According to r2SCAN+D3(BJ), V_S× (site 1 of 3) in trigonal Zr₂TiS₆ (space group P3̄m1, trigonal) (cell size N_atoms = 36) has a total spin magnetic moment of the cell of 2 μ_B and a largest atomic spin magnetic moment of 0.541 μ_B. At the revTPSS level, V_F× (4-fold site) in tetragonal RbLi₂F₃ (space group I4/mmm, tetragonal) (30-atom host supercell, chemical potentials taken from the elemental phases) (remark: doubtful: it includes the strain energy of another functional's geometry) shows an E_f of 6.64 eV. At the DFT (r2SCAN) level, Fᵢ× in tetragonal LuCu₂O₄ (space group I4₁/a, tetragonal) (28-atom host supercell, chemical potentials taken from the elemental phases) (remark: doubtful) shows an E_f of 0.28 eV. At the DFT (PBEsol) level, Cs2Hg3Ge2S8 (space group P-1) shows a lattice parameter along the a axis of 6.584 Å, a cell parameter along the b axis of 7.797 Å and a cell parameter along the c axis of 9.064 Å. Experimentally, Cs2Hg3Ge2S8 (P-1) has a = 7.808, b = 9.164, c = 6.612 Å (on the paper's own axes). According to DFT (PBEsol), Zr2VSe6 (space group R-3) (remark: doubtful: it includes the strain energy of another functional's geometry) has a formation energy from the elements of -1.08 eV/atom. At the r2SCAN+SOC level, Ag_Pt× in tetragonal PtPdAgGa (space group P4mm, tetragonal) (cell size N_atoms = 32) shows a density of states N(E) averaged over approximately EF ± 0.4 eV of 0.265 states/eV per atom. At the hybrid DFT (HSE06) level, Sb_Te in tetragonal Cd₃HgTe₄ (space group I4̄2m, tetragonal) (substituted fraction x = 1/16) shows a calculated maximum gap around the Fermi energy of 0.916 eV and a calculated gap between the highest occupied and lowest unoccupied levels of 0.000 eV. As measured, Cd0.75Hg0.25Te (alloy, F-43m) has an optical gap of 1.15 eV (film, electrodeposited as x = 0.72, annealed at 300 C with Hg loss, optical absorption). At the rev-vdW-DF2 level, a 2D sheet of monoclinic CoSbS₃ (space group C2/m, monoclinic) (2 layers thick) shows a cleavage energy Ecl of 0.38 J/m^2. According to DFT (LDA), the (110) surface of ZrMoO4 (space group I41/amd) (8.8 Å film) (remark: doubtful) has an E_vac − E_VBM of 3.90 eV. According to DFT (PBEsol), tetragonal SrRuFeGe₂ (space group I4̄m2, tetragonal) has a compression modulus of 91 GPa. According to AM05, Pd_Ag in orthorhombic La₂AgCu₃ (space group Fmmm, orthorhombic) (substituted fraction x = 1/6) (remark: doubtful: it includes the strain energy of another functional's geometry) has a ΔE_sub of -1.14 eV. According to r2SCAN+D3(BJ), the (11-20) surface of TiV2C2 (space group R-3m) (8.8 Å film) has a calculated electronic band gap of 0.00 eV. According to DFT (PBEsol), Hᵢ× in orthorhombic Sc₅AlN₆ (space group Cmmm, orthorhombic) (24-atom host supercell, chemical potentials taken from the elemental phases) has an E_f of 0.79 eV. According to MACE-MPA-0 (machine-learned potential), tetragonal CaPdPtAu₄ (space group I4̄m2, tetragonal) has a G_VRH of 28.02 GPa, a Young's modulus (Voigt–Reuss–Hill average) of 77.42 GPa, a maximum zone-centre vibrational frequency of the computational cell of 182.7 1/cm, a mixing energy relative to CaPd₂Au₄ and CaPt₂Au₄ in the I4/mmm structure of -0.586 meV per atom, a polycrystalline Poisson's ratio ν (Hill average) of 0.382 and a longitudinal acoustic velocity (polycrystalline average) of 3.234 km/s. At the PET-OMat-S (machine-learned potential) level, monoclinic Y₃Cu₄Si₂ (001) (space group C2/m, monoclinic) (d_slab = 15.3 Å) (remark: doubtful: the cells may differ in a second way, such as a distortion that only some of them made, so their differences needn't come from the stated change) shows a surface energy σ of 1.04 J/m^2. According to DFT (PBEsol), In3GaAl2N3AsP2 (space group P1) has a density of states N(E) averaged over approximately EF ± 0.4 eV of 0.221 states/eV per atom and a mixing energy relative to Ga₄Al₂N₃AsP₂ and In₄Al₂N₃AsP₂ in the R3 structure of -18.61 meV per atom. At the DFT (r2SCAN) level, Cd_Ti in L12 TiPt₃ (space group Pm3̄m, cubic) (substituted fraction x = 1/8) (remark: doubtful) shows a ΔE_sub of 1.52 eV. According to hybrid DFT (HSE06), monoclinic RaPtBr₂Cl₄ (space group C2, monoclinic) has a calculated density of 4.898 g/cc, a mean nearest-neighbor separation of 2.470 Å, a lattice parameter along the a axis of 7.893 Å, a cell parameter along the b axis of 10.46 Å, a cell parameter along the c axis of 6.380 Å and a β (conventional cell) of 111.5 °. At the DFT (PBEsol) level, a neutral Mg-on-Ti antisite in Mg2Ti3AlS8 (space group R-3m) (28-atom cell, from the pure elements) shows an E_f of 0.34 eV. According to hybrid DFT (HSE06), Ag_Au (site 4 of 4) in triclinic Ca₃Au₈Si₃ (space group P1̄, triclinic) (substituted fraction x = 1/16) (remark: doubtful: it includes the strain energy of another functional's geometry) has a ΔE_sub of 0.23 eV. According to PET-OMAD-S (machine-learned potential), trigonal Pt₇Zn₂ (space group P3̄1m, trigonal) has a compression modulus of 229 GPa. At the DFT (PBEsol) level, the (10-10) surface of WTi2O6 (space group P-31m) (4.3 Å film) shows a magnetic moment of 0.13 Bohr magnetons per atom. According to PBEsol+DMFT, Sb_Mo in tetragonal La₂MoO₅ (space group I4/m, tetragonal) (substituted fraction x = 1/4) has a max. long-lived d moment (PM state) of 0.483 μ_B and a highest instantaneous on-site magnetic moment of the d electrons of 1.656 μ_B. According to SG4, the (100) surface of BaPd2Ag4 (space group I4/mmm) (3.5 Å film) has a work function φ of 4.42 eV. At the SCAN+rVV10 level, monoclinic CuSnSbSe₃ (space group P2₁/m, monoclinic) (remark: doubtful: it includes the strain energy of another functional's geometry) shows a formation energy from the elements of -0.22 eV/atom. According to PET-MAD-S 1.6 (machine-learned potential), orthorhombic Y₂GeAs (010) (space group Cmcm, orthorhombic) (d_slab = 11.1 Å) has a surface energy σ of 0.79 J/m^2. At the hybrid DFT (HSE06) level, the (110) surface of Sc4PdAg3 (space group P4/mmm) (7.1 Å film) (remark: doubtful: it includes the strain energy of another functional's geometry) shows a surface energy σ of 1.23 J/m^2. At the hybrid DFT (HSE06) level, Ca_Y in cubic YMnNi₄ (space group F4̄3m, cubic) (substituted fraction x = 1/4) shows a density of states N(E) averaged over approximately EF ± 0.4 eV of 0.408 states/eV per atom, a near-EF spin polarization of -46.19 %, a total spin magnetic moment of the cell of 23.79 μ_B and a largest atomic spin magnetic moment of 4.421 μ_B. At the WC level, V_Hf× (site 2 of 2) in monoclinic Hf₃Rh₂CuGaAl₂ (space group Cm, monoclinic) (cell size N_atoms = 27) shows a density of states N(E) averaged over approximately EF ± 0.4 eV of 0.496 states/eV per atom. At the WC level, the (001) surface of Ga2AsSb (space group P21) (10.9 Å film) (remark: doubtful: it includes the strain energy of another functional's geometry) shows a surface energy σ of 0.52 J/m^2. According to hybrid DFT (HSE06), a (100) slab of monoclinic bismuth vanadium tetraoxide (BiVO₄) (space group C2, monoclinic) (d_slab = 9.5 Å) has a calculated electronic band gap of 3.90 eV. According to PET-OMat-S (machine-learned potential), Ag_Pd in cubic Pd₂NiZn (space group Fm3̄m, cubic) (substituted fraction x = 1/16) has a ΔE_sub of 0.64 eV.